According to r²SCAN, ordered Zn₀.₅Hg₀.₅Se (space group P-4m2, #115) (remark: without LO-TO splitting) has a highest zone-center phonon of 198 cm-1. According to revPBE, AsIn₆P₅ (space group P3m1, #156) has an electron effective mass of 0.04 m_e. According to HSE06@PBE, K₆NbSe₁₆Ta (space group C2, #5) has a calculated smallest direct gap of 1.815 eV. According to PET-MAD-S 1.6 (machine-learned potential), Hg4SSe2Te (space group P3m1) has a shear modulus (Hill average) of 13.27 GPa, a Young's modulus (Hill average) of 36.24 GPa, an elastic constant C11 of 62.54 GPa, an elastic constant C12 of 37.83 GPa, an elastic constant C13 of 31.54 GPa and an elastic constant C33 of 76.83 GPa. According to PET-OMat-S (machine-learned potential), ordered Cd₀.₅Zn₀.₅S (space group R3m, #160) (-1% biaxial strain parallel to (10-10)) has a lowest optical phonon at the zone centre (negative if imaginary) of 52.69 cm⁻¹. According to LAK, O₈Ti₃V (space group P-4m2, #115) has a largest spin moment on one atom of 1.053 μB. According to r²SCAN, rutile GeO2 (space group P42/mnm) (-0.5% biaxial strain in the (001) plane) has a volume of 9.3 Å³/atom. As measured, unstrained GeO2 (P42/mnm) has a volume of 9.22 Å³/atom (diffraction). According to HSE06@PBE, smithsonite (zinc carbonate) (space group R-3c, #167) has a calculated smallest direct gap of 6.553 eV. According to LDA, ordered Ge₀.₅Si₂.₅N₄ (space group Pm, #6) (+2.4% biaxial strain parallel to (010)) has a volume of 11.0 Å³/atom. At the PBE+D3(BJ) level, tungsten disulfide (WS₂) (space group P6₃/mmc, #194) (+3% biaxial strain parallel to (0001)) shows a lowest optical phonon at the zone centre (negative if imaginary) of 27.04 cm⁻¹ and a mean electronic relative permittivity of 12.07. As measured, unstrained WS2 (3R, R3m) has an electronic permittivity of 6.8 (along c, 77 K, derived from reflectance at 0.83 um, liquid-nitrogen temperature). According to rev-vdW-DF2, C₈Pb₇Si (space group P3m1, #156) has a calculated band gap of 0.00 eV. According to PBEsol, AuAgBr2 (space group R3m) has a volume of 28.4 Å³/atom.